Computed values

compound; space group; case; experiment; functional; remark; result
LaLuAl2O6; #155; under biaxial strain of -1.2% in the (0001) plane; -; DFT-PBEsol; -; lattice strain perpendicular to the (0001) planes 0.629 %
Ga2SeS; -; sheet, +0.5% in-plane biaxial strain; -; DFT-PBE; doubtful; IP 6.11 eV
WC-type CrC; P-6m2; -2% biaxial strain in the (0001) plane; -; DFT-PBEsol; -; lattice strain perpendicular to the (0001) planes 1.005 %
VMoN2; P4/mmm; at 9 GPa; -; DFT (LDA); -; DOS near EF (about ±0.2 eV) 0.778 states/eV per atom
Sn11Si; #8; -; -; GFN1-xTB (tight binding); without LO-TO splitting; ω_max(Γ) 328 cm^-1
TaNbAsP; Imm2; +3% biaxial strain in the (010) plane, other dimensions held; -; DFT-PBE; -; mean carrier speed at the Fermi energy 3.206 10⁵ m/s
SnSiO4; C2; -; -; optB88-vdW; doubtful; hole effective mass (harmonic mean over directions) 7.090 m_0
Ba2Hf7Se16; #148; -; -; DFT (LDA); -; electron band mass 0.97 m_0
NbSiC2; #186; -; -; DFT (r2SCAN); -; DOS near EF (about ±0.4 eV) 0.387 states/eV per atom
GeScSbSe4; #119; -; -; DFT-PBEsol; -; "density ρ 5.451 g/cm^3; mean NN distance 2.724 Å; unit-cell edge length a 5.550 Å; c-axis lattice parameter 10.98 Å; ⟨dNN⟩ (Sc site, 6-fold coordination) 2.735 Å"
LuAlO3 (lutetium orthoaluminate); #8; lattice parameters set to InAlO3 values; -; DFT-PBE; doubtful; calculated minimum direct band gap 3.940 eV
Au2In2SnSb; P-4m2; -; -; MACE-MPA-0 (machine-learned potential); -; K0 60 GPa
SnS2 (stannic sulfide); -; sheet; -; DFT-PBEsol; -; IP 6.73 eV
SiGa; #119; -; -; PET-OMAD-S (machine-learned potential); -; mean atomic volume 16.6 Å3/atom
V3ReS6Se2; #156; lattice parameters set to Mo3ReS6Se2 values; -; PBE+D3(BJ); -; "mean NN distance 2.380 Å; ⟨dNN⟩ (V site, 6-fold coordination) 2.370 Å"
C2Ge3Si7; #8; -; -; TPSS; -; calculated Eg 0.00 eV
CoCuAl2; R3m; -; -; DFT-PBE; -; "DOS near EF (about ±0.2 eV) 0.748 states/eV per atom; mean carrier speed at the Fermi energy 3.190 10⁵ m/s; near-EF spin polarization -46.77 %; maximum spin magnetic moment on a single atom 1.030 Bohr magnetons"
AgBiPCl; -; sheet, +2% in-plane biaxial strain; -; HSEsol; -; calculated Eg 1.26 eV
RuNiCu; #156; -; -; DFT (r2SCAN); doubtful: it includes the strain energy of another functional's geometry; formation energy from the elements 0.20 eV per atom
Ba2SrHf3O9; #164; -; -; SevenNet-l3i5 (machine-learned potential); -; lowest zone-center optical phonon frequency (negative if imaginary) -45.21 cm^-1
Ti2MoCN2; #164; -; -; WC; -; calculated Eg 0.00 eV
MoS3; -; sheet; -; hybrid DFT (HSE06); -; electron affinity (EA) 5.56 eV
Ba2SrNb3O9; #164; -; -; MACE-MPA-0 (machine-learned potential); -; "elastic stiffness constant C44 87.36 GPa; VRH Poisson's ratio 0.304; polycrystalline longitudinal elastic wave velocity vl 6.436 km/s; isotropic aggregate VS 3.413 km/s; Debye characteristic temperature from elastic data 470.6 K"
SnSi7C8; #160; under biaxial strain of +2% in the (0001) plane; -; DFT-PBE; -; calculated Eg 0.87 eV
Al3AsSb2; P3m1; -; -; PET-OMAD-S (machine-learned potential); -; mean atomic volume 27.0 Å3/atom
WMo3Se8; #25; -; -; rev-vdW-DF2; -; calculated Eg 0.83 eV
In2SeS; #160; -; -; PBE+D3(BJ); -; "density ρ 5.101 g/cm^3; mean NN distance 2.598 Å; unit-cell edge length a 3.959 Å; c-axis lattice parameter 49.02 Å; ⟨dNN⟩ (In site, 4-fold coordination) 2.647 Å"
rutile GeO2; P42/mnm; -; band gap 4.68 eV (rutile, 10 K, optical absorption); GW (G0W0 from PBE); -; calculated minimum direct band gap 3.134 eV
BAs (boron monoarsenide); #225; -; BAs (F-43m): volume 13.63 Å³/atom (diffraction); GFN1-xTB (tight binding); -; mean atomic volume 11.5 Å3/atom
BaCdOS; #63; -; -; MACE-MPA-0 (machine-learned potential); -; "arithmetic mean of the Voigt and Reuss shear moduli 18.83 GPa; aggregate Young's modulus Y (VRH) 50.84 GPa; VRH Poisson's ratio 0.350; polycrystalline longitudinal elastic wave velocity vl 3.848 km/s; isotropic aggregate VS 1.849 km/s; Debye characteristic temperature from elastic data 219.4 K"
Ti4CN3; #47; -; -; PET-MAD-S 1.6 (machine-learned potential); -; lowest zone-center optical phonon frequency (negative if imaginary) 187.3 cm^-1
BP; -; sheet; -; DFT-PBE; -; "mean NN distance 1.857 Å; thickness between the outermost atoms 0.000 Å; unit-cell edge length a 3.216 Å; ⟨dNN⟩ (P site, 3-fold coordination) 1.857 Å"